DFT results

Compound  Space group  Case  measured  Functional  Computed energy gap [eV]
Sn3Pd6Sr3As2P  Fmm2, #42  -  -  DFT-PBEsol  0.00
CuBSSe  Cc, #9  (010) surface plane, 10.8 Å thick film  -  DFT-r2SCAN  1.43
Sn2HgBi2  P-1  (100) surface, 8.8 Å film  -  DFT-r2SCAN  0.00
GaCd2AgSe4  Cm, #8  (010) surface plane, 10.4 Å thick film  bulk GaCd2AgSe4 (Pmn21): band gap 1.7 eV (293 K, optical absorption edge)  DFT-HSE06  1.87